PSeCl [#156]
functional: PET-OMat-S+D3(BJ) (machine-learned potential)
bulk elastic modulus: 27 GPa

zirconium tin sulfide ZrSnS4 [#156], (2+2) SL
functional: rev-vdW-DF2
mean atomic volume: 22.9 Å3/atom

SrCaSbI [R3m]
functional: DFT-r2SCAN
hole conductivity effective mass (directional harmonic mean): 0.562 m_e

ordered Ga0.75Al0.25P [#121]
functional: DFT-r2SCAN
density: 3.675 g cm⁻³
average nearest-neighbor distance ⟨d_NN⟩: 2.363 Å
a-axis length: 5.459 Å
lattice constant c: 10.92 Å
mean interatomic distance between gallium and its 4 nearest neighbouring atoms: 2.363 Å

PtNi2Al3 [P4/mmm]
functional: DFT-r2SCAN
a-axis length: 2.935 Å
lattice constant c: 8.811 Å
density: 8.610 g cm⁻³
average nearest-neighbor distance ⟨d_NN⟩: 2.515 Å

MnCo3Al2 [P4/mmm]
functional: DFT-PBEsol
net magnetic moment μ: 0.69 μ_B/atom

PtBaSeO6 [#149]
functional: DFT-r2SCAN
density: 6.475 g cm⁻³
average nearest-neighbor distance ⟨d_NN⟩: 1.937 Å
a-axis length: 5.087 Å
lattice constant c: 5.806 Å
mean Se-site bond distance (CN = 6): 1.824 Å

B2 AlRh [#221], -2% strain applied along the [110] axis
functional: DFT-PBEsol
calculated E_g: 0.00 eV

BiAg2SbSe4 [#10]
functional: MACE-MPA-0 (machine-learned potential)
lowest optical-branch frequency at the BZ center (negative for an imaginary mode): 38.73 cm^-1

Mg3Zn4O7 [R3m], +2% biaxial strain in the (0001) plane
functional: HISS
calculated minimum direct energy gap: 3.844 eV

sodium gallium arsenide NaGaAs [#12]
functional: M06-SX
mean atomic volume: 23.0 Å3/atom

ZrNiSi [C2/m]
functional: DFT-PBEsol
bulk elastic modulus: 174 GPa

HgAg2SiS2Te2 [#42]
functional: DFT-HSE06
remark: doubtful
effective mass of electrons: 0.16 m_e

γ′-Co3Ti, (110)-plane biaxial strain: +1.2%
functional: DFT-PBEsol
density of electronic states g(E) within roughly 0.2 eV on either side of the Fermi level: 1.245 states/eV per atom
⟨v_F⟩: 2.321 10⁵ m/s
spin polarisation near the Fermi level: -56.06 %
largest local spin magnetic moment μ_spin: 1.045 Bohr magnetons
strain energy: 3.399 meV atom⁻¹
mean in-plane stress σ_∥ (positive = tensile): 4.390 GPa

antiperovskite Mn3HgN [Pm-3m]
functional: DFT (LDA)
remark: not the ground state; doubtful
formation energy: -0.16 eV per atom

ordered In0.2Al0.8P0.2As0.8 [#160], -0.75% strain applied along the [0001] axis
functional: DFT-r2SCAN
⟨ε_⊥⟩: 0.157 %

Pb3HgSe3Te [#160]
functional: DFT-PBEsol
remark: without LO-TO splitting
maximum zone-center phonon frequency (no LO-TO splitting): 166 cm^-1

WRuCoPd intermetallic [#47]
functional: DFT-HSE06
formation energy: 0.00 eV per atom

Ta2Pb intermetallic [#139], (110)-plane biaxial strain: -1.2%
functional: M06-SX
calculated E_g: 0.00 eV

HgTe [F-43m], -0.5% uniaxial strain along [110]
functional: DFT-r2SCAN
remark: without LO-TO splitting
maximum zone-center phonon frequency (no LO-TO splitting): 102 cm^-1
experiment: HgTe (zinc blende, F-43m): highest zone-centre phonon 116 cm⁻¹ (film, 1.5 K, resonant Raman scattering)

β-SrCN2
functional: DFT-r2SCAN
calculated E_g: 3.55 eV

ordered Sc0.125Ga0.75Al0.125N [#111]
functional: HISS+SOC
calculated minimum direct energy gap: 4.479 eV

W2IrCo intermetallic [#139]
functional: AM05
density of electronic states g(E) within roughly 0.2 eV on either side of the Fermi level: 0.503 states/eV per atom
⟨v_F⟩: 6.237 10⁵ m/s

Y3PBi2 [#164]
functional: DFT-PBEsol
mean atomic volume: 27.2 Å3/atom